Calculations on the (100) surface of CdZn4SeTe4 (Imm2) (4.3 Å film) with HSEsol yield a calculated energy band gap of 3.09 eV.
With HISS, we obtain for a (10-10)-oriented film of Hf<sub>6</sub>Sn<sub>2</sub>Ge (thickness t ≈ 13 Å (ordered-cell indices)) a calculated energy band gap of 0.00 eV.
With HSE, we obtain for the (100) face of Hf<sub>2</sub>Zr<sub>2</sub>CN (Cmmm) (d<sub>slab</sub> = 11.3 Å) a calculated energy band gap of 0.00 eV.
Calculations on the (10-10) face of Zr<sub>2</sub>V<sub>3</sub>Ru (P6<sub>3</sub>/mmc) (d<sub>slab</sub> = 9.0 Å) with SG4 yield a calculated energy band gap of 0.00 eV.
Experiment gives bulk RuAl2 (Fddd) a band gap of 0.3 eV (polycrystal, 95% dense, Arrhenius fit of resistivity above 500 K). With GGA-PBEsol, we obtain for the (001) face of RuAl<sub>2</sub> (I4/mmm) (d<sub>slab</sub> = 4.2 Å) a calculated energy band gap of 0.00 eV.
With r²SCAN, we obtain for VS2 (P42/mnm) a calculated energy band gap of 0.00 eV.
With LDA, we obtain for the (001) surface of Rb2CaBr4 (C2/m) (8.1 Å film) a calculated energy band gap of 3.75 eV.
With evGW0@r2SCAN, we obtain for Al<sub>4</sub>Te<sub>4</sub>BrClI<sub>2</sub> (P1) a calculated energy band gap of 3.70 eV.
With HSE, we obtain for the (001) surface of VCr2Pt8 (Immm) (11.5 Å film) a calculated energy band gap of 0.00 eV.
Calculations on Mn<sub>2</sub>Rh<sub>3</sub>Si (Cmmm) with PBEsol+DMFT yield a calculated energy band gap of 0.00 eV.
With HISS, we obtain for FeIr<sub>2</sub>Ni<sub>8</sub> (C2/m) a calculated energy band gap of 0.00 eV.
Calculations on the (100) surface of La2Sc2BiSb (I4mm) (6.8 Å film) with GGA-PBEsol yield a calculated energy band gap of 0.00 eV.
Calculations on the (100) surface of Sn2SbSe4 (Fdd2) (3.5 Å film) with r2SCAN+rVV10 yield a calculated energy band gap of 0.00 eV.
Calculations on La<sub>4</sub>Au<sub>6</sub>CuAgAl<sub>8</sub> (I-42m) with HSEsol yield a calculated energy band gap of 0.00 eV.
With HSE, we obtain for the (100) face of BaZn<sub>2</sub>InSn (P4/nmm) (d<sub>slab</sub> = 9.3 Å) a calculated energy band gap of 0.00 eV.
Calculations on the (001) face of Ni<sub>6</sub>AuZn<sub>5</sub> (P2/m) (d<sub>slab</sub> = 12.5 Å) with r²SCAN yield a calculated energy band gap of 0.00 eV.